According to GGA-PBEsol, Ba2Cu3O4Cl2 [I4/mmm] has an average volume per atom of 18.9 Å³ per atom. Experiment gives it a volume of 19.10 Å³/atom (diffraction).
According to SCAN, α-cuprous azide has an average volume per atom of 12.2 Å³ per atom.
According to revPBE, Ta2NiS5 [Cmcm] (remark: it relaxed far from the starting structure) has an average volume per atom of 28.6 Å³ per atom.
At the MACE-MPA-0 (a learned potential that was trained on PBE), at its own relaxed structure and not DFT's level, epsilon-iron monosilicide shows an average volume per atom of 10.7 Å³ per atom.